Computed values

Task: estimate the vdW-DF-cx result for cubic lithium hydride LiH (space group Fm-3m).
Answer: formation energy from the elements -0.45 eV per atom
When LiH (Fm-3m) is measured, the formation enthalpy is -21.61 kcal/mol (rock-salt, 298 K).

Task: estimate the BEEF-vdW, with its ensemble's spread result for orthorhombic Ce-Pt compound CePt (space group Cmcm).
Answer: formation energy from the elements -1.11 eV per atom
In experiments on CePt (Cmcm), the formation enthalpy is -207.6 kJ/mol (298 K, high temperature calorimetry).

Q: What does PBE0 give for cubic Mn-Pd compound MnPd (space group Pm-3m)?
A: The formation energy from the elements is -0.74 eV per atom.

Q: What does optB88-vdW give for hexagonal chromium gallium carbide Cr2GaC (space group P63/mmc)?
A: The formation energy from the elements is -0.14 eV per atom.

Q: What does r2SCAN0 give for CsB3O5 (space group P212121)?
A: The formation energy from the elements is -2.64 eV per atom.

Q: What does MACE-MPA-0 (a learned potential that was trained on PBE), at its own relaxed structure and not DFT's give for monoclinic beryllium aluminum oxide BeAl6O10 (space group P21/c)?
A: The formation energy from the elements is -2.94 eV per atom.
In the lab, BeAl6O10 (phase not stated) shows a formation enthalpy of -1342.6 kcal/mol (298 K).

Task: estimate the HSE06+D3 result for Li(H2SeO3)(HSeO3) (space group Pc).
Answer: formation energy from the elements -1.09 eV per atom
In the lab, Li(H2SeO3)(HSeO3) (Pc) shows a formation enthalpy of -1371.7 kJ/mol (single crystal, 298.15 K, solution calorimetry).

Q: What does PET-MAD (a learned potential that was trained on r2SCAN), at its own relaxed structure and not DFT's give for trigonal Pt-Al compound Pt2Al3 (space group P-3m1)?
A: The formation energy from the elements is -1.07 eV per atom.
Measurements on it find a formation enthalpy of -475 kJ/mol (quoted from the de Boer and Pretorius compilations).

Task: estimate the DFT-HSE06 result for 1T-ZrSe2.
Answer: formation energy from the elements -1.56 eV per atom

Task: estimate the vdW-DF2 result for tetragonal uranium ruthenium silicide URu2Si2 (space group I4/mmm).
Answer: formation energy from the elements -0.65 eV per atom

Q: What does HSEsol give for orthorhombic SmCrO3?
A: The formation energy from the elements is -3.15 eV per atom.

Task: estimate the BEEF-vdW result for CdI2-type TiCl2.
Answer: formation energy from the elements -1.57 eV per atom
Experimentally, it has a formation enthalpy of -504.6 kJ/mol, or -1.743 eV/atom (298 K).

Task: estimate the HSEsol result for cubic Ho-Ir compound HoIr (space group Pm-3m).
Answer: formation energy from the elements -0.97 eV per atom
In the lab, it shows a formation enthalpy of -161 kJ/mol (298 K, high temperature calorimetry).

Q: What does HSEsol give for ZnB12O14(OH)10 (space group P21/c)?
A: The formation energy from the elements is -2.10 eV per atom.

Q: What does DFT-r2SCAN give for Ag2WO4 (space group Pnn2)?
A: The formation energy from the elements is -1.41 eV per atom.
Experimentally, Ag2WO4 (phase not stated) has a formation enthalpy of -965.71 kJ/mol.

Q: What does BEEF-vdW, with its ensemble's spread give for cubic Co-Fe-Ga compound Co2FeGa (space group Fm-3m)?
A: The formation energy from the elements is -0.21 eV per atom.
Experimentally, it has a formation enthalpy of -103 kJ/mol (give or take 0.027, at 298 K, by direct synthesis calorimetry).

Q: What does r2SCAN+D4 give for CsLiSO4 (space group Pnma)?
A: The formation energy from the elements is -2.09 eV per atom.

Q: What does vdW-DF-cx give for CsCl-type ScIr?
A: The formation energy from the elements is -1.04 eV per atom.
When it is measured, the formation enthalpy is -179.4 kJ/mol (powder, direct synthesis calorimetry).

Task: estimate the PBE0 result for skutterudite CoAs3.
Answer: formation energy from the elements -0.26 eV per atom

Task: estimate the PBE+D3 result for kagome Fe3Sn2 (space group R-3m).
Answer: formation energy from the elements -0.03 eV per atom

Q: What does PBE+U give for alpha-NaVO3 (space group C2/c)?
A: The formation energy from the elements is -2.41 eV per atom.
Experimentally, it has a formation enthalpy of -1150 kJ/mol.

Q: What does optB88-vdW give for rhombohedral sodium indium selenide NaInSe2 (space group R-3m)?
A: The formation energy from the elements is -0.85 eV per atom.

Q: What does B3LYP give for monoclinic K2EuGeSe5 (space group P21/c)?
A: The formation energy from the elements is -1.17 eV per atom.

Q: What does B3LYP give for Th2S3 (space group Pnma)?
A: The formation energy from the elements is -2.19 eV per atom.
As measured, Th2S3 (Pnma) has a formation enthalpy of -262 kcal/mol, or -2.272 eV/atom (298 K).

Q: What does r2SCAN+D3 give for orthorhombic PbFeO(BO3) (space group Pnma)?
A: The formation energy from the elements is -1.93 eV per atom.

Task: estimate the r2SCAN+rVV10 result for tetragonal strontium copper oxide SrCu2O2 (space group I41/amd).
Answer: formation energy from the elements -1.55 eV per atom

Q: What does revPBE give for A15 Mo3Si?
A: The formation energy from the elements is -0.31 eV per atom.
As measured, it has a formation enthalpy of -125.2 kJ/mol, or -0.3244 eV/atom (298 K, combustion calorimetry).

Q: What does PBE0 give for MnB4 (space group P21/c)?
A: The formation energy from the elements is -0.02 eV per atom.

Q: What does r2SCAN0 give for Cs2AgBiBr6 double perovskite?
A: The formation energy from the elements is -1.36 eV per atom.

Q: What does PBE+D3 give for defect chalcopyrite ZnGa2S4 (space group I-4)?
A: The formation energy from the elements is -0.77 eV per atom.

Task: estimate the r2SCAN+rVV10 result for pyrite-type OsTe2.
Answer: formation energy from the elements -0.15 eV per atom

Q: What does PBE0 give for AuBe5-type ZrNi5?
A: The formation energy from the elements is -0.32 eV per atom.
In the lab, ZrNi5 (F-43m) shows a formation enthalpy of -209.9 kJ/mol (powder, calorimetry).